r²SCAN run on TaVGa2 (space group Pm) finished: mass per unit volume = 10.06 g/cm^3, average nearest-neighbor distance = 2.488 Å, avg. distance from Ta to its 11 NNs = 2.823 Å, avg. distance from V to its 11 NNs = 2.818 Å
GGA-PBEsol run on triclinic GaRbGeBr5Cl (space group P1, no. 1) finished: mass per unit volume = 3.608 g/cm^3, average nearest-neighbor distance = 2.596 Å, length of lattice vector a = 6.822 Å, b-axis length = 6.844 Å, unit-cell parameter c = 7.486 Å, avg. distance from Br to its 2 NNs = 2.659 Å
r²SCAN run on hexagonal BaHOI (space group P6_3mc, no. 186) finished: mass per unit volume = 4.392 g/cm^3, average nearest-neighbor distance = 1.975 Å, length of lattice vector a = 4.534 Å, unit-cell parameter c = 11.94 Å, ⟨d⟩ from the I site to its 13 NNs = 3.684 Å
r²SCAN run on Si-III, +0.5% isotropic strain within the (110) plane finished: mass per unit volume = 2.526 g/cm^3, average nearest-neighbor distance = 2.319 Å, distance from silicon to the closest atom in its first coordination shell = 2.319 Å, first-shell Si bond distance (max.) = 2.402 Å, lattice strain perpendicular to the (110) planes = -0.232 %; vs experiment: Si (Si-III (gamma), cubic, Ia-3): density 2.559 g/cm³ (metastable, after pressure release)
r²SCAN run on rhombohedral CdK4As2 (space group R-3m, no. 166) finished: mass per unit volume = 2.583 g/cm^3, average nearest-neighbor distance = 2.995 Å, length of lattice vector a = 5.786 Å, unit-cell parameter c = 27.85 Å, avg. 1NN shell distance (As site) = 2.486 Å; vs experiment: a = 5.797, c = 27.724 Å (diffraction structure determination)
r²SCAN run on tetragonal InCuTe2 (space group I-42d, no. 122) finished: mass per unit volume = 5.936 g/cm^3, average nearest-neighbor distance = 2.646 Å, length of lattice vector a = 6.233 Å, unit-cell parameter c = 12.49 Å, ⟨d⟩ from the Te site to its 4 NNs = 2.706 Å; vs experiment: density 6.1 g/cm³ (chalcopyrite), a = 6.179, c = 12.365 Å (chalcopyrite, 298 K)
GGA-PBEsol run on rhombohedral HfSrO3 (space group R-3c, no. 167) finished: mass per unit volume = 7.707 g/cm^3, average nearest-neighbor distance = 2.160 Å, length of lattice vector a = 5.779 Å, unit-cell parameter c = 14.04 Å, ⟨d⟩ from the Hf site to its 6 NNs = 2.073 Å; vs experiment: HfSrO3 (perovskite): density 7.74 g/cm³ (from unit-cell volume)
HSE06 run on monoclinic NbAlO4 (space group P2/c, no. 13) finished: mass per unit volume = 5.107 g/cm^3, average nearest-neighbor distance = 1.887 Å, length of lattice vector a = 4.528 Å, b-axis length = 5.441 Å, unit-cell parameter c = 4.855 Å, ∠(a, c) of the conventional cell = 91.66 degrees